Ti3Mo3Al4 [Amm2], [001], [100] shear strain component = +1.12% by LDA => density of states within about 0.2 eV of the Fermi level 0.427 states/eV per atom, energy relative to the unstrained cell 0.775 meV/atom, shear stress 1.476 GPa
BiTaS2Se2 [P3m1] by LDA => density of states within about 0.2 eV of the Fermi level 0.710 states/eV per atom
Na2CoSnO4 [C2/m], biaxial ε_∥ = +2%, (001) plane by PBEsol+U => largest spin moment on one atom 2.764 μB
anatase HfO2 [I41/amd], -1% biaxial strain in the (001) plane by PBEsol => volume 13.7 Å³ per atom; vs observed: unstrained HfO2 (P21/c): volume = 11.53 Å³/atom (diffraction)
tetragonal barium titanium oxide, biaxial ε_∥ = -0.5%, (001) plane by PBEsol => energy relative to the unstrained cell 0.626 meV/atom, mean in-plane stress, positive in tension -1.478 GPa
SnPtS4 [C2/m], +3% biaxial strain in the (001) plane by PBE+D3(BJ) => longest distance from S to its first shell of neighbours 2.593 Å, strain normal to the (001) plane -1.165 %
Fe5Co4Pt [P4/mmm] by r²SCAN => density of states within about 0.2 eV of the Fermi level 0.416 states/eV per atom, spin polarisation near the Fermi level -39.99 %, largest spin moment on one atom 3.171 μB
K2HgTiTe4 [I-42m], biaxial ε_∥ = -4.5%, (001) plane by HSE06 => calculated smallest direct gap 1.881 eV
ordered Ga0.5Al0.5P [P3m1] by MS2 => hole mass (harmonic mean over directions) 0.346 m_e
Ni2NBr [P-4m2] by PET-OMAD-S (machine-learned potential) => elastic constant C11 44.58 GPa, elastic constant C12 163.3 GPa, elastic constant C13 69.01 GPa, elastic constant C33 170.0 GPa, elastic constant C44 16.84 GPa
RuFe3C4 [R3], biaxial ε_∥ = -2.25%, (11-20) plane by PBE (remark: doubtful: it includes the strain energy of another functional's geometry) => energy relative to the unstrained cell 42.72 meV/atom
Sr2TiNbO6 [P4/mmm] by BLYP => volume 13.3 Å³ per atom